DFT results

r2SCAN gives tetragonal GdMn₂Si₂ [I4/mmm] a V/N of 16.1 A^3/atom.
PET-OMat-S+D3(BJ) (machine-learned potential) gives rhombohedral CB₄Cl₆O [R3m] (0.5 GPa) a V/N of 20.7 A^3/atom. Experiment gives CB4Cl6O (R3m) at ambient pressure a volume of 22.69 Å³/atom (292 K, diffraction).
HSE06+D3(BJ) predicts that triclinic C₁₈H₁₀Te₄ [P1̄] (remark: doubtful: the cell isn't fully relaxed) has a V/N of 12.6 A^3/atom.
PBEsol gives orthorhombic CdZn₄S₂Se₃ [Imm2] a V/N of 22.1 A^3/atom.
LDA gives CdPbSSe [R3m] a V/N of 23.0 A^3/atom.
PBEsol predicts that thortveitite-type indium pyrosilicate (+2% strain applied along the [001] axis) has a V/N of 12.1 A^3/atom. In experiments on unstrained In2Si2O7 (C2/m), the volume is 11.89 Å³/atom (300 K, diffraction).
WC gives NiAs-type BaO [P63/mmc] (-1.6% biaxial strain in the (11-20) plane) a V/N of 19.9 A^3/atom.
PBEsol gives trigonal InAl₃Sb₃As [P3m1] ((112̄0) biaxial strain, ε = +1%) a V/N of 29.3 A^3/atom.
r2SCAN predicts that orthorhombic WIr₂Co [Amm2] has a V/N of 13.7 A^3/atom.
PET-OMat-S (machine-learned potential) gives tetragonal WMo₄Si₃ [I4/mcm] a V/N of 14.5 A^3/atom.
rev-vdW-DF2 predicts that WMo2Se4Te2 [P3m1] (+3.6% uniaxial strain along [11-20]) has a V/N of 23.2 A^3/atom.
r2SCAN gives hexagonal CaInSn [P6₃/mmc] (2 GPa) a V/N of 25.8 A^3/atom.